DFT results

Calculations on monoclinic Ru₂GeSi (P2₁) (-1.5% [010] uniaxial strain) with DFT (PBE) yield a volume of 13.9 Å³ per atom.

With DFT (PBEsol), we obtain for tetragonal GeScSbSe₄ (I-4m2) (+1.2% [001] uniaxial strain) a volume of 24.4 Å³ per atom.

With DFT (PBEsol), we obtain for ScCu2GaO4 (P-3m1) (-0.8% uniaxial strain along [0001]) a volume of 11.8 Å³ per atom.

Calculations on Sr2RuSnO6 (P4/mcc) with SevenNet-0 (machine-learned potential) yield a volume of 13.3 Å³ per atom.

With DFT (PBE), we obtain for rhombohedral Zn₅S₃Se₂ (R3m) ((10-10) in-plane biaxial strain of +3%) a volume of 22.1 Å³ per atom.

Calculations on Re3B (Cmcm) (+2% uniaxial strain along [100]) with DFT (r2SCAN) yield a volume of 12.4 Å³ per atom. Measurements on unstrained Re3B (Cmcm) find a volume of 12.21 Å³/atom (diffraction).

Calculations on BaTeSe (Fmmm) (-1% biaxial strain in the (010) plane) with vdW-DF yield a volume of 38.1 Å³ per atom.

With DFT (PBEsol), we obtain for cubic Laves phase Co₂Nb a volume of 12.2 Å³ per atom. As measured, Co2Nb (Fd-3m) has a volume of 12.95 Å³/atom (diffraction).